ZrTiHf4S12, sheet by DFT (LDA) (remark: doubtful: it includes the strain energy of another functional's geometry) → mixing energy relative to isostructural ZrHf₂S₆ and TiHf₂S₆ sheets 2.481 meV atom⁻¹
ZrSiC2 (space group R3m), B substituting for C (next to 1 Si), under +3.6% of biaxial strain in the (0001) plane (on the ordered crystal's own axes), 1 in 14 by DFT-PBE (remark: doubtful: it includes the strain energy of another functional's geometry) → substitution energy 2.2 eV
ferroelectric LiTaO₃ by HSE06@PBE → calculated largest Eg near the Fermi energy 5.655 eV, calculated HOMO-LUMO gap 5.655 eV [experiment: band gap = 4.8 eV (powder, UV-vis diffuse reflectance)]
monoclinic Bi₃SbS₂Te₄ (010) surface (space group Cm, monoclinic), 6.3 Å thick layer by PBE+D4 (remark: doubtful: it includes the strain energy of another functional's geometry) → surface energy 0.6 J/m^2
orthorhombic Tl₂Ga₂SeS₃ (space group Pma2, orthorhombic) by PET-OMAD-S (machine-learned potential) → enthalpy of formation -0.6 eV per atom
tetragonal CuPt (space group P4/mmm, tetragonal) by DFT-PBEsol (remark: doubtful) → electronic DOS in a window of about ±0.2 eV centered on the Fermi energy 0.938 states/eV per atom
monoclinic NaOH (010) surface (space group P2₁/m, monoclinic), 5.1 Å thick layer by SevenNet-l3i5 (machine-learned potential) (remark: doubtful) → surface energy 0.5 J/m^2
orthorhombic ZrWS₂ (space group Pmm2, orthorhombic), point defect Se_S (next to 4 W and 2 Zr), with 6.25% selenium by DFT-PBE → electronic DOS in a window of about ±0.4 eV centered on the Fermi energy 0.510 states/eV per atom
GeTe, (112̄0) surface slab, thickness ≈ 8 Å, Pb substituted for the outermost Ge by DFT (LDA) → CBM depth below vacuum 4.0 eV
orthorhombic TiMo (100) surface (space group Cmmm, orthorhombic), 4.7 Å thick layer by DFT-PBEsol → average nearest-neighbor distance 2.550 Å, slab thickness between the outermost nuclei 2.976 Å, min. internuclear distance 2.506 Å
tetragonal In₂AlP₃ (100) surface (space group I4̄m2, tetragonal), 8.1 Å thick layer by DFT (LDA) → CBM depth below vacuum 4.4 eV
hexagonal InC (0001) surface (space group P6₃/mmc, hexagonal), 12.5 Å thick layer by DFT-PBEsol → electronic DOS in a window of about ±0.2 eV centered on the Fermi energy 0.345 states/eV per atom